Calculated properties

Crystal & Space group & Case & experiment & Method & Calculated band gap [eV] \\
\hline
MgZnGe2O6 & R3 & - & - & HSE06@PBE & 4.81 \\
RbAlPBr & Cc & - & - & vdW-DF-C09 & 2.06 \\
Ru$_{3}$PtNiSi$_{5}$ & P4mm & - & - & DFT-PBEsol & 0.00 \\
wurtzite AlN & P63mc & +1.5% biaxial strain in the (0001) plane, other dimensions held & unstrained AlN (wurtzite, P63mc): band gap = 6.1 eV (0 K) & DFT-PBEsol & 3.77 \\
Ruddlesden-Popper barium orthoplumbate & I4/mmm & - & band gap = 1.7 eV (tetragonal, powder) & vdW-DF-C09 & 1.15 \\
RbPbI$_{2}$Br & P4/mmm & - & - & B3LYP & 2.38 \\
Ag$_{2}$InSn & Cmmm & +2% equibiaxial strain in (010) & - & DFT-PBEsol & 0.00 \\
RuTiCN & P6$_{3}$mc & - & - & AM05 & 0.00 \\
tiemannite (mercury(II) selenide) & - & - & band gap = 0.0 eV (zero-gap material) & vdW-DF-cx & 0.00 \\
bismuth sulphide & - & 2D form, under an in-plane biaxial strain of -2% & - & DFT-HSE06 & 2.28 \\
GaAl$_{2}$P$_{3}$ & Cc & +1.2% equibiaxial strain in (010) & - & HSE06@PBE & 2.29 \\
SrNiO$_{2}$ & Cmcm & ↑↓↑↓ spin stacking of (100) planes & - & DFT (LDA) & 0.00 \\
SiS2 & P42/nmc & - & - & LDA (VWN) & 1.37 \\
SnGe$_{5}$Si$_{2}$ & P3m1 & -0.5% axial strain in the [0001] direction & - & GFN1-xTB (tight binding) & 0.00 \\
Ga$_{3}$P$_{2}$As & Imm2 & at the lattice parameters of In$_{3}$P$_{2}$As & - & PBE+D2 & 0.00 \\
BaAg$_{2}$S$_{2}$ & P-3m1 & - & - & HSEsol & 1.86 \\
Pb$_{6}$S$_{3}$SeTe$_{2}$ & C2/m & - & - & DFT (LDA) & 0.23 \\
HfSi$_{2}$O$_{6}$ & C222 & - & - & HSE06@PBE & 6.64 \\
LaAl$_{2}$Ge$_{2}$ & P-3m1 & - & band gap = 0 eV (a metal, no gap) & DFT (LDA) & 0.00 \\
Si$_{3}$CGe$_{2}$ & Imm2 & - & - & PW91 & 0.00 \\
YAl$_{3}$N$_{4}$ & P3m1 & - & - & PBE0@PBE & 4.15 \\
CuSi$_{4}$ & Ccce & - & - & DFT-PBEsol & 0.00 \\
TiCo$_{2}$Al & P4/mmm & -3% axial strain in the [001] direction & - & DFT (LDA) & 0.00 \\
ScInN$_{2}$ & P3m1 & - & - & DFT-HSE06 & 2.51 \\